{"formula": "AlNaSe₂", "sg": "No. 122", "xc": "GW (G0W0@HSE06)", "calculated minimum direct band gap [eV]": 4.637}
{"formula": "Ag6AsPS8", "sg": "Pm", "xc": "HSE06 hybrid DFT", "cell volume per atom [Å3/atom]": 23}
{"formula": "Mg₇SrO₈", "sg": "No. 156", "xc": "BEEF-vdW", "remark": "without LO-TO splitting", "highest Γ-point phonon frequency [1/cm]": 570}
{"formula": "BaSnS3", "sg": "C2/m", "xc": "r2SCAN meta-GGA", "cell volume per atom [Å3/atom]": 26}
{"formula": "ZnMg₃N", "sg": "No. 221", "xc": "SevenNet-0 (machine-learned potential)", "frequency of the lowest Γ-point optical mode (negative values denote imaginary frequencies) [1/cm]": 77.13}
{"formula": "magnesium oxide", "sg": "No. 160", "xc": "r2SCAN+rVV10", "cell volume per atom [Å3/atom]": 12, "experiment": "MgO (Fm-3m): volume 9.34 Å³/atom (diffraction)"}
{"formula": "sodium alanate", "sg": "No. 63", "xc": "DD-RSH-CAM", "calculated minimum direct band gap [eV]": 8.116}
{"formula": "BaMg2P2O8", "sg": "R-3", "xc": "B3LYP", "calculated minimum direct band gap [eV]": 7.847}